LDA gives aluminum antimonide (P4₂/mnm) (remark: without LO-TO splitting) a highest phonon wavenumber at q = 0 (without LO–TO splitting) of 334 1/cm. In experiments on AlSb (F-43m), the highest zone-centre phonon is 319 cm⁻¹ (infrared reststrahlen reflectivity).
r2SCAN gives Cu2In2S3Te (C2) (+2.4% shear strain between [100] and [010]) a mean nearest-neighbour (NN) spacing of 2.394 angstrom, a d_min(Cu–first shell) of 2.309 angstrom and a distance from Cu to its farthest first-shell neighbor of 2.599 angstrom.
HSE06 predicts that Al1 Cu1 Hf1 (P4/nmm) has an average DOS within approximately ±0.2 eV of the Fermi level of 0.458 states/eV per atom.
PET-OMAD-S (machine-learned potential) gives CuAgAl2Te4 (I-4) an average volume per atom of 28.5 A^3/atom.
HSEsol gives Ca2SF2 (P-3m1) a calculated bandgap of 4.67 eV.
LDA predicts that Zr2VTiSi4 (Pm) (remark: doubtful: it includes the strain energy of another functional's geometry) has an E_f of -0.76 eV per atom.
rev-vdW-DF2 gives Ag1 Pd1 Sc1 (I4mm) an E_f of -0.60 eV per atom.
r2SCAN predicts that boron arsenide (R3̄m) has a lowest zone-center optical phonon frequency (negative if imaginary) of 130.1 1/cm, an orientation-averaged phonon thermal conductivity at 300 K of 209.6 W/(m·K), a basal-plane (⊥ c) lattice thermal conductivity at T = 300 K of 235.7 W/(m·K), a lattice thermal conductivity κL along c at 300 K of 157.4 W/(m·K) and an average κL at 300 K (isotopically pure) of 216.0 W/(m·K). Experimentally, BAs (zincblende, F-43m) has a thermal conductivity of 1000 W/(m K) (single crystal, grown by CVT with NH4I), a thermal conductivity of 1260 W/(m K) (single crystal, 298 K, isotopically pure 10B, highest of many spots, time-domain thermoreflectance) and a thermal conductivity of 1160 W/(m K) (single crystal, 298 K, natural boron, highest of many spots, time-domain thermoreflectance).
WC predicts that C1 Ta1 Zr1 (P3m1) has an average DOS within approximately ±0.2 eV of the Fermi level of 1.006 states/eV per atom and a mean Fermi speed of 2.773 10⁵ m/s.
PBEsol predicts that Ba2PtAgN (P4/mmm) has a lowest zone-center optical phonon frequency (negative if imaginary) of 33.78 1/cm.
PET-MAD-S 1.6 (machine-learned potential) gives Pb4 Sr1 (I4/mmm) a lowest zone-center optical phonon frequency (negative if imaginary) of 23.94 1/cm.
PBEsol predicts that Be2STe (I-42d) (+3.6% biaxial strain in the (001) plane) has a strain energy per atom of 17.36 meV per atom and a mean biaxial stress (tension positive) of 4.152 GPa.
r2SCAN predicts that Cd1 S2 Sn1 (R3̄m) has a lowest zone-center optical phonon frequency (negative if imaginary) of 48.36 1/cm.
HSE06 predicts that Ba2 Co1 Ga1 (R3m) (in the unit cell of Ba₂PtGa) has a calculated bandgap of 0.00 eV.
PBEsol gives Ge1 Sn1 (P6₃mc) an average volume per atom of 28.5 A^3/atom.
r2SCAN predicts that LuInSi2O7 (C2) has a calculated bandgap of 4.23 eV.